Simulation summary

δ-NbN by PBE → volume 10.8 Å3/atom; vs experimental value: volume = 10.50 Å³/atom (diffraction)
CdZn3S4 (Pm) by revPBE+D3 → volume 20.9 Å3/atom
trigonal Al3As2Sb (P3m1) by PBE+D3(BJ) (remark: doubtful) → CBM effective mass 0.11 mₑ
cubic perovskite AgMgF3 (Pm-3m) by WC → K_0 88 GPa
monoclinic Sn2Sb2Se5 (Cm), under uniaxial strain of -3% in the [100] direction by SevenNet-0 (machine-learned potential) → volume 29.2 Å3/atom
orthorhombic Al4P2AsSb (Pmm2) by PBE0@PBE → calculated smallest valence-to-conduction band gap at the same k-point 1.972 eV
trigonal Fe3Ni6GeSi2 (P-3m1) by PBEsol → degree of spin polarisation around E_F -51.98 %, maximum local spin moment 2.672 μ_B
trigonal B2AsSb (P3m1) by PBEsol (remark: without LO-TO splitting) → highest phonon wavenumber at q = 0 (without LO–TO splitting) 671 cm-1